Calculated properties

| Formula | Symmetry | Case | Theory | Result | experiment |
|---|---|---|---|---|---|
| Ga$_2$As$_2$Te$_5$ | No. 164 | - | HSE | computed band gap E$_g$ 0.68 eV | - |
| ScH$_3$ | No. 225 | - | r²SCAN | E$_f$ -0.49 eV atom⁻¹ | - |
| LiBrO$_3$·H$_2$O | No. 1 | gap: HSE06, wavelength: 589, thickness: 500 | an independent-particle absorption spectrum (r2SCAN, shifted to HSE06's gap) | computed offset of the absorption edge above E$_g$ 0.60 eV; spread in the absorption edge across light polarizations 0.05 eV; linear absorption coefficient at a wavelength of 589 nm 0.00 per μm; theoretical maximum solar cell efficiency for a film 500 nm thick 0.0 %; n at 589 nm 1.75; Δn at 589 nm 0.285 | - |
| CsRu2As2 | I4/mmm | - | phonons alone in r2SCAN, at 300 K | electronic mean free path ℓ at room temperature calculated with r²SCAN 6.8 nm | - |
| Bi2TeO4Br2 | I4/mmm | - | r2SCAN+rVV10 | lowest Γ-point optical vibrational wavenumber -227 cm^-1; maximum zone-center phonon frequency with LO-TO splitting 538 cm^-1 | - |
| Cd$_2$Pd$_2$Sr | No. 139 | - | r2SCAN, from the optical spectrum | intraband plasma energy ħω_p 4.93 eV | - |
| ZrCuKS$_3$ | No. 63 | - | r²SCAN | V/N 21.6 Å3/atom | - |
| double perovskite TaInBa$_2$O$_6$ | - | - | G0W0 with spin-orbit coupling | computed band gap E$_g$ 6.34 eV | - |
| thortveitite-type In$_2$Ge$_2$O$_7$ | - | - | r²SCAN | pressure coefficient dν/dP of the highest optical mode at Γ 5.41 cm⁻¹ per GPa; mode Grüneisen parameter of the highest-frequency zone-center phonon 0.78; dω/dP of the highest-frequency Raman mode 5.83 cm⁻¹ per GPa; min. mode Gruneisen parameter at Γ (wavenumbers over 50 cm⁻¹) -1.25; bulk modulus B under hydrostatic conditions 147 GPa; maximum zone-center phonon frequency without the nonanalytic correction 1020 cm^-1 | - |
| Rh$_6$SrAs$_4$ | No. 187 | - | linear response in PBEsol | λ 0.40 | - |
| Pb$_2$K$_2$O$_3$ | No. 166 | - | r²SCAN | V/N 22.7 Å3/atom | Pb2K2O3 (I213): volume = 21.31 Å³/atom (diffraction) |
| Au$_3$SrGe | No. 99 | - | GGA-PBE | E$_f$ -0.51 eV atom⁻¹ | - |